Simulation summary

| Formula | Space group | Case | Theory | Remark | Result | experiment |
|---|---|---|---|---|---|---|
| In2SiF6 | Fm-3m | - | r2SCAN+rVV10 | - | formation energy -2.75 eV/atom | - |
| CaPd2Zn2 | I4/mmm | - | r²SCAN | - | density 6.96 g cm⁻³; cohesion energy 3.22 eV/atom; DOS(E_F) 0.399 per eV per atom | - |
| CuRhO2 | P63/mmc | - | r²SCAN | - | net magnetization 0.00 Bohr magnetons per atom | - |
| ilmenite-type MgGeO3 | R-3 | - | r²SCAN | - | mean atomic volume 9.7 Å³ per atom | volume 9.67 Å³/atom (diffraction) |
| rock-salt BaTe | Fm-3m | temperature: 300, bands: hse06, carriers: electrons, doping: 19 | derived from HSE06 and from r2SCAN's bands fitted to HSE06's (with spin-orbit coupling) | - | theoretical band gap in the presence of spin-orbit coupling 2.01 eV | - |
| BaPt | P63/mmc | wavelength: 1064, thickness: 10 | PBEsol, for the best-conducting or the mean polarisation | above a zero of ε1 at 0.21 eV that is too damped to count | E_pl of the lowest plasmon mode (best-conducting or average polarization) 7.79 eV | - |
| NaPbCl3 | R-3 | - | r2SCAN+rVV10 | - | formation energy -1.69 eV/atom | - |
| Os2PtBe | P4mm | - | r²SCAN | - | TD-DFT optical penetration depth δ_p at λ = 30.4 nm 16.4 nm; TD-DFT optical penetration depth δ_p at λ = 58.4 nm 4.5 nm; R(30.4 nm) from TDDFT 1.7 %; R(58.4 nm) from TDDFT 29.6 % | - |